Calculations on TaNbC₂ (P-6m2, no. 187) (at 5 GPa) with PBE yield a lowest optical phonon at the zone centre (negative if imaginary) of 210.0 cm⁻¹.
With PET-OMAD-S+D3(BJ) (machine-learned potential), we obtain for Cd4SSe2Te (Pmm2) a volume of 27.7 Å³/atom.
Calculations on GaAlN₂ (P3m1, no. 156) (+2% uniaxial strain along [0001], other dimensions held) with PBE+D3(BJ) yield a computed band gap of 2.65 eV.
Calculations on MgZn₄O₅ (Imm2, no. 44) (+2.4% uniaxial strain along [010]) with r2SCAN yield a longest distance from O to its first shell of neighbours of 1.986 Å and a mean transverse strain of -0.934 %.
With PBEsol, we obtain for B2 TiRu (Pm-3m, no. 221) a lattice constant a of 3.045 Å, a density of 8.764 g/cm³ and a mean distance to the nearest neighbour of 2.637 Å. In the lab, TiRu (Pm-3m) shows a = 3.067 Å (B2).
Calculations on InAl₄GaN₆ (P3m1, no. 156) with LDA yield an electron effective mass of 0.34 m_e.
Calculations on Sr₄ICl₇ (Pm, no. 6) with LDA yield a lowest optical phonon at the zone centre (negative if imaginary) of 49.03 cm⁻¹, a mean electronic relative permittivity of 3.703 and a long-wavelength refractive index (mean over directions) of 1.924.
Calculations on TaWMo2S8 (Pmm2) (+0.8% uniaxial strain along [001]) with PBE+D3(BJ) yield a volume of 17.7 Å³/atom.
With GFN1-xTB (tight binding), we obtain for SiSn (Pm-3m, no. 221) an energy relative to the R-3m structure of -79.39 meV/atom.
With PBEsol, we obtain for Zr₂VWMn₄ (R-3m, no. 166) a density of states within about 0.2 eV of the Fermi level of 0.627 states/eV per atom.
With WC, we obtain for GeSn₃C₆ (Cm, no. 8) a density of states within about 0.2 eV of the Fermi level of 0.234 states/eV per atom.
Calculations on wolfram (I4/mmm, no. 139) with PET-OMat-S (machine-learned potential) yield a volume of 16.5 Å³/atom. Experiment gives W (Im-3m) a volume of 15.85 Å³/atom (298 K, diffraction).
Calculations on Pb6OTe5 (C2/m) (+2.4% biaxial strain in the (001) plane) with GFN1-xTB (tight binding) (remark: doubtful: it relaxed to a cell whose proportions differ from the given one's by over 8%) yield a volume of 27.4 Å³/atom.
With PBEsol, we obtain for PtTa₄C₄Sn (P3m1, no. 156) a density of states within about 0.2 eV of the Fermi level of 0.602 states/eV per atom.
With r2SCAN, we obtain for PtSn₄ (Ccce, no. 68) (+0.5% biaxial strain in the (001) plane) a computed band gap of 0.00 eV. Experimentally, unstrained PtSn4 (orthorhombic PtSn4 type, Ccce) has a band gap of 0 eV (metallic, no gap).
With r2SCAN, we obtain for Fe₂ScIn₃S₈ (R-3m, no. 166) a magnetic moment of 0.57 μB/atom.
Calculations on VTaSi2 (Pmmm) with LAK yield a density of states within about 0.2 eV of the Fermi level of 0.517 states/eV per atom and a mean Fermi velocity of 6.011 10⁵ m/s.
With PBEsol, we obtain for Ba₂SbNbO₆ (P4/mmm, no. 123) a formation energy of -2.52 eV/atom.
Calculations on MnVN₂Br₂ (P-6m2, no. 187) with PBEsol yield a magnetic moment of 0.90 μB/atom.
With MACE-MPA-0 (machine-learned potential), we obtain for Mg₆ZnS₇ (R-3m, no. 166) a volume of 17.6 Å³/atom.
Calculations on BaPbZr2O6 (Pmm2) (-3% biaxial strain in the (001) plane) with LDA yield a volume of 13.8 Å³/atom.
Calculations on chromite (FeCr₂O₄) (-1% biaxial strain in the (001) plane) with PBEsol yield a magnetic moment of 0.28 μB/atom. Experimentally, unstrained FeCr2O4 (spinel, Fd-3m) has a saturation moment per atom of 0.12 μB (4 K).
With r2SCAN, we obtain for beta-quartz silicon dioxide (-0.5% uniaxial strain along [0001]) a computed smallest direct gap of 6.509 eV. Experiment gives unstrained SiO2 (P42/mnm) an optical gap of 8.75 eV (single crystal, 290 K, optical absorption threshold).
Calculations on TaVTe₂ (R-3m, no. 166) with SevenNet-l3i5 (machine-learned potential) (remark: doubtful: it relaxed to a cell whose proportions differ from the given one's by over 8%) yield a volume of 22.6 Å³/atom.